Computed values

rock-salt SnTe, Rh incorporated on the Sn sublattice (Rh_Sn), 1 in every 16 substituted; DFT-r2SCAN; maximum atom-resolved spin moment: 0.560 μ_B
La2Rh2In3 [C2/m, no. 12], (100) surface, t_film = 14.1 Å; N12; workfunction: 3.0 eV
WMoS2Te2 [P2/m, no. 10]; HSE06+D3; mean interlayer spacing ⟨d⟩: 6.670 Å
monoclinic GeO2, (001) surface, t_film = 9.6 Å; DFT-HSE06; calculated E_g (direct): 4.014 eV; vs lab value: bulk GeO2 (rutile, P42/mnm): band gap = 4.68 eV (10 K, optical absorption)